MACE-MPA-0 (machine-learned potential) predicts that monoclinic GdCuAl4Ge2 (space group C2/m) has a volume of 19.2 Å³/atom.
HSE06+D3(BJ) gives Bi3SbSe4Cl4 (space group Cm) a volume of 28.3 Å³/atom.
MACE-MPA-0 (machine-learned potential) predicts that rhombohedral Zn2In2O5 (space group R3m) has a volume of 13.5 Å³/atom.
r2SCAN predicts that cubic CsRbNbI6 (space group F-43m) has a volume of 43.1 Å³/atom.
PET-OMat-S (machine-learned potential) gives orthorhombic TiSi (space group Cmmm) (remark: doubtful: a label or description may not fit the structure that was computed) a volume of 14.6 Å³/atom.
rev-vdW-DF2 predicts that monoclinic CaB2F8 (space group C2/m) has a volume of 12.4 Å³/atom. Experiment gives CaB2F8 (Pbca) a volume of 12.56 Å³/atom (diffraction).
r2SCAN predicts that rhombohedral Ti4C3Bi (space group R-3m) has a volume of 13.1 Å³/atom.
r2SCAN predicts that tetragonal ScNiAlN (space group P4/nmm) has a volume of 12.8 Å³/atom.
rev-vdW-DF2 predicts that monoclinic ZrTiSn2Se8 (space group P2) has a volume of 25.1 Å³/atom.
PET-MAD-S 1.6 (machine-learned potential) gives monoclinic Y5AgSe4 (space group C2/m) a volume of 24.6 Å³/atom.
r2SCAN gives FeCo2Ni2 (space group R-3m) a volume of 10.8 Å³/atom.
HSE06 predicts that monoclinic Sr2Mn2SnO8 (space group C2/m) has a volume of 13.3 Å³/atom.
PET-OMAD-S (machine-learned potential) predicts that orthorhombic WSiGe (space group Amm2) has a volume of 14.4 Å³/atom.
HSE06 predicts that hexagonal BaSrRh6Zn4 (space group P6/mmm) has a volume of 17.8 Å³/atom.
HSE06 predicts that tetragonal Na4H8InBO8Cl2 (space group P-4m2) has a volume of 11.9 Å³/atom.
PBEsol predicts that Ba2C2Br (space group C2/c) has a volume of 26.8 Å³/atom.
PET-MAD-S 1.6 (machine-learned potential) gives monoclinic Cs3K2AuBi2 (space group C2/m) a volume of 42.5 Å³/atom.
r2SCAN predicts that orthorhombic PtGeTe (space group Pca21) has a volume of 20.9 Å³/atom.
HSE06 gives monoclinic La3Y5O12 (space group Pm) a volume of 13.9 Å³/atom.
PET-OMAD-S (machine-learned potential) gives Pt5AgZn6 (space group Cmmm) a volume of 14.1 Å³/atom.
PET-OMat-S (machine-learned potential) predicts that monoclinic MnAu6Cd2 (space group C2/m) (remark: not the ground state) has a volume of 18.2 Å³/atom.
r2SCAN gives rhombohedral Ta3Nb3Pt2 (space group R32) a volume of 17.3 Å³/atom.
r2SCAN predicts that orthorhombic Co3Pt3Ni2 (space group Immm) has a volume of 12.7 Å³/atom.
PBEsol gives trigonal Fe2Ni7 (space group P-31m) a volume of 10.6 Å³/atom.